Comparing methods with experiment: Debye temperature

fluorite-type CoSi2 (Fm-3m). Calculations give 561 K with DFT (LDA), 543 K with DFT-HSE06 and 519.7 K with DFT-PBE. Measurements give 510 K and 520 K (calorimetric, low-temperature specific heat).

Ta2AlC MAX phase. Calculations give 456.1 K with DFT-PBEsol, 452.2 K with DFT-HSE06 and 453 K with DFT-r2SCAN. Experiment gives 326 K (211 MAX phase, calorimetric).

hcp Lu. Calculations give 192 K with DFT-PBE, 205 K with DFT (LDA) and 216 K with PBE0. Experiment gives 159 K (293 K, calorimetric).

CoTe2 (Pnnm). Calculations give 295.4 K with DFT-PBEsol. Experiment gives 273 K (from heat capacity below 7 K, on a single crystal) and 273.1 K (orthorhombic marcasite, single crystal, calorimetric, heat capacity).

face-centered cubic Kr. Calculations give 86 K with r2SCAN+rVV10. Measurements give 72 K (solid, low-temperature value), 71.9 K (fcc, 0 K) and 73 K (solid).

Sr2CuWO6 (I4/m). Calculations give 422 K with DFT-r2SCAN. Experiment gives 361 K (polycrystal, calorimetric, T^3 term of the heat capacity below 10 K).

LuCu2Si2 (I4/mmm). Calculations give 365.5 K with PET-OMAD-S (machine-learned potential), 423 K with DFT-r2SCAN and 412.7 K with DFT-PBEsol. Experiment gives 376 K (polycrystal, calorimetric, from low-temperature T^3 term, low-temperature specific heat).

AlB2-type HfB2 (P6/mmm). Calculations give 734.1 K with DFT-HSE06, 726.6 K with DFT-PBEsol and 710 K with DFT-PBE. In the lab it is 550 K and 499 K (calorimetric, low temperature, acoustic modes only convention, low-temperature heat capacity).

α-AlPO4. Calculations give 496 K with DFT-r2SCAN. In the lab it is 492.5 K (α-quartz type, 298 K, from elastic constants, ultrasonic pulse).

molysite (FeCl3). Calculations give 235 K with r2SCAN+U+rVV10. Measurements give 360 K (calorimetric, specific heat).

BaRh2 (Fd-3m). Calculations give 230.7 K with DFT-PBEsol, 228.7 K with DFT-PBE and 215.3 K with MACE-MPA-0 (machine-learned potential). Experiment gives 178 K (calorimetric, T³ term of the low-temperature heat capacity).

SrRu2As2 (I4/mmm). Calculations give 309.4 K with DFT-PBEsol, 276 K with PBE, from the elastic constants and 295 K with DFT-r2SCAN. Experiment gives 271 K (ThCr2Si2-type tetragonal, ceramic, calorimetric, low-temperature heat capacity).

LaAgSb2 (P4/nmm). Calculations give 228.3 K with PET-OMat-S (machine-learned potential), 214.5 K with PET-OMAD-S (machine-learned potential) and 238.3 K with DFT-PBEsol. Measurements give 260 K (layered tetragonal Sb-square-net structure, single crystal, calorimetric, relaxation calorimetry).

CeRu4Sn6 (I-42m). Calculations give 328 K with DFT-r2SCAN. In the lab it is 250 K.

La3Se4 (I-43d). Calculations give 243 K with vdW-DF3-opt2, 216 K with DFT-PBE and 248 K with DFT-PBEsol. Measurements give 195 K (calorimetric) and 201 K (calorimetric, low-temperature heat capacity).

fluorite CdF2 (Fm-3m). Calculations give 317.7 K with DFT-PBEsol, 314 K with DFT-HSE06 and 331 K with DFT-r2SCAN. Experiment gives 337 K (fluorite, from elastic constants), 328 K and 317 K (CaF2 type, 298 K, diffraction, X-ray Debye-Waller factors).